* Ca3Al2Si3O12 (Ia-3d, No. 230): an estimate of Eu²⁺'s light (r2SCAN+U ΔSCF and a learned potential's force constants) estimated Stokes shift of divalent europium luminescence 0.32 eV, estimated Eu²⁺ emission bandwidth at 300 K 248 meV
* MgSiN2 (Pmc21): DFT-HSE06 computed Eg 4.73 eV [experimental value: MgSiN2 (Pna21): band gap = 5.6 eV (X-ray emission and absorption)]
* CsLaCdTe3 (cesium lanthanum cadmium telluride) (Cmcm, No. 63): DFT-r2SCAN atomic volume 41.0 Å³ per atom [experimental value: volume = 39.28 Å³/atom (293 K, diffraction)]
* CuMnS2 (Cm): DFT-r2SCAN elastic shear modulus 34 GPa, elastic modulus 89 GPa
* TlRhGeS4 (R-3, No. 148), (0001) surface: DFT-r2SCAN specific surface energy 0.07 J m-2
* RaTiO3 (radium titanium oxide) (Pbcm, No. 57): DFT-HSE06 computed smallest valence-to-conduction band separation at the same k-point 5.64 eV, computed energy gap including spin-orbit interaction 5.55 eV, ρ 6.29 g cm⁻³, decomposition energy ΔEd (compound minus competing phases) 31 meV per atom
* GaRh3O6 (R3), (0001) surface: DFT-r2SCAN specific surface energy 1.32 J m-2
* Cu16Cd7PtSi8Te8S24 (Cm, No. 8), (001) surface: DFT-r2SCAN (remark: may be polar) specific surface energy 0.42 J m-2